bismuth trifluoride (Pnma) / DFT (r2SCAN) / formation energy: -2.61 eV per atom [lab value: formation enthalpy = -899.6 kJ/mol, or -2.331 eV/atom (solution calorimetry)]
NaLaS2 (P2/m) / DFT (PBEsol) / net magnetic moment: 0.00 μB per atom
Ge in Si(001) (strain +3.5%, Δμ_Cl = −0.005 eV) / r2SCAN / surface energy: 0.385 J/m² / mean surface stress: 0.253 N/m / distance to a phase boundary: 1 eV / segregation energy: -0.0493 eV
NbN/HfO2 (2.5 nm)/SiO2 (0.4 nm) with 3 N in the oxygen plane / PBEsol rigid separation / work of separation: 7.84 J/m²
Ge, doped with 10^20.6 cm⁻³ Ga, grown at 700 °C / r2SCAN / log10 of the holes per cm³: 20.60
(001)-oriented LaEuRu6B4 surface (Pmmm) / RPBE / adsorption energy of N by RPBE: -1.29 eV / adsorption energy of O by RPBE: -1.16 eV / adsorption energy of N less that of O by RPBE: -0.13 eV
Li2BaGeSe4 (I-42m) / r2SCAN+rVV10 / net magnetic moment: 0.00 μB per atom
Al2O3: α-Al2O3 with 1 C, 1 Mg and 2 H added, and 2 Al removed, in charge state +2, structure dee7e5 / DFT (r2SCAN) / energy from the start: -0.35 eV